{"compound": "CrO4Re", "space_group": "P-43m", "method": "r²SCAN", "bulk modulus [GPa]": 88}
{"compound": "GeSiZr (010)", "space_group": "Fdd2", "system": "film thickness 11.4 Å", "method": "optB88-vdW", "work function [eV]": 3.49}
{"compound": "O8Ti3V", "space_group": "Cmmm", "system": "neutral O-site vacancy (v_O) (site 2 of 3), periodic cell with 24 atoms", "method": "r²SCAN", "remark": "doubtful", "density of states within about 0.4 eV of the Fermi level [states/eV per atom]": 0.271}
{"compound": "W", "method": "SCAN", "computed band gap [eV]": 0.00, "lab value": "band gap = 0 eV (a metal, no gap)"}
{"compound": "CdHgZnS3", "space_group": "Cm", "system": "(010) surface, 6.1 Å film", "method": "PBE", "ionization potential [eV]": 5.84}
{"compound": "Al2Cu", "space_group": "P-3m1", "method": "r²SCAN", "density of states within about 0.2 eV of the Fermi level [states/eV per atom]": 0.216, "mean Fermi velocity [10⁵ m/s]": 10.76}
{"compound": "Cd3S2Te", "space_group": "Cm", "method": "mBJ", "computed widest gap near the Fermi level [eV]": 2.275, "computed gap between filled and empty levels [eV]": 2.275}
{"compound": "ordered Ta0.25Nb0.75Ru (010)", "space_group": "Cmmm", "system": "film thickness 18.0 Å", "method": "PBE", "surface energy [J/m2]": 2.82}
{"compound": "CoSi2", "system": "(110) film, ca. 9 Å thick, outermost silicon exchanged for molybdenum", "method": "PBEsol", "work function [eV]": 5.12}
{"compound": "Cr3Si", "space_group": "Pm-3n", "method": "LDA (VWN)", "density of states within about 0.4 eV of the Fermi level [states/eV per atom]": 0.678}
{"compound": "MgO2Pb", "space_group": "P4mm", "system": "sheet, 4-layer slab", "method": "PBE+D3(BJ)", "cleavage energy [J/m2]": 0.39}
{"compound": "ordered Zn3Al0.5Ga1.5O6", "space_group": "Pm", "method": "LDA", "volume [Å³/atom]": 10.7}
{"compound": "ordered Zr0.5Hf0.5O2", "space_group": "P-4m2", "system": "neutral interstitial Hf (Hf_i), relative to the pure elements, supercell of 24 atoms", "method": "PBE", "remark": "doubtful: it includes the strain energy of another functional's geometry", "formation energy [eV]": 4.50}
{"compound": "MgCu3S2Se2", "space_group": "P3m1", "system": "Ga substituting for Mg, 1 in 4", "method": "r²SCAN", "density of states within about 0.4 eV of the Fermi level [states/eV per atom]": 0.568}
{"compound": "ordered ScIn0.5Ga0.5O3", "space_group": "R3", "method": "PBEsol", "computed widest gap near the Fermi level [eV]": 3.231, "computed gap between filled and empty levels [eV]": 3.231}
{"compound": "InP", "system": "(110) film, film thickness ~8 Å", "method": "PBE+D3", "electron affinity [eV]": 3.89}
{"compound": "HgMnSeTe (11-20)", "space_group": "P3m1", "system": "film thickness 8.8 Å", "method": "rev-vdW-DF2", "remark": "not the ground state", "magnetic moment [μB/atom]": 1.25}
{"compound": "BrCl4ILi6", "space_group": "Cmmm", "method": "PBE0", "computed band gap [eV]": 7.03}
{"compound": "ordered LiZnAs0.5P0.5", "space_group": "P-4m2", "method": "PBEsol", "density [g/cm³]": 4.315, "mean distance to the nearest neighbour [Å]": 2.486, "mean distance from P to its 8 nearest neighbours [Å]": 2.481, "mean distance from As to its 8 nearest neighbours [Å]": 2.523}
{"compound": "ordered Hf0.5Ti0.5H2", "space_group": "R-3m", "system": "Zr atom occupying a Hf lattice site (ZrHf), x_Zr = 25%", "method": "PBE", "lattice constant a [Å]": 3.304, "lattice constant c [Å]": 15.43, "mean distance from the doped site to its 8 nearest neighbours [Å]": 2.043, "change in volume per atom [%]": 0.755}
{"compound": "Ga2AlP3", "space_group": "P3m1", "system": "neutral Al vacancy, 24-atom cell, from the pure elements", "method": "LDA", "remark": "doubtful", "formation energy [eV]": 4.59}
{"compound": "ordered Hf1.5Zr0.5Ga", "space_group": "Fmm2", "method": "PET-OMAD-S (machine-learned potential)", "shear modulus (Hill average) [GPa]": 56.09, "Young's modulus (Hill average) [GPa]": 143.7, "highest zone-centre vibration of the computed cell [cm⁻¹]": 231.5, "energy of mixing from Zr2Ga and Hf2Ga in the I4/mcm structure [meV/atom]": -0.179, "Poisson's ratio (Hill average)": 0.281, "longitudinal speed of sound in a polycrystal [km/s]": 4.092}
{"compound": "Al3Cu (010)", "space_group": "C2/m", "system": "film thickness 8.4 Å", "method": "PBEsol", "work function [eV]": 4.11}
{"compound": "MgZnO2", "space_group": "Pmmn", "system": "(010) surface, 4.2 Å film", "method": "HSE06@PBE", "electron affinity [eV]": 2.73}